CuAu-ordered GaAlN2, (001) in-plane biaxial strain of +1%, no out-of-plane cell relaxation by PBEsol (remark: doubtful) -> average in-plane normal stress (+ tensile, − compressive) 4.052 GPa
Mg2Si [Fm-3m] by HSEsol -> calculated lowest direct bandgap 2.566 eV; vs measured: smallest direct gap 2.17 eV (roughly, at 77 K, by reflectivity)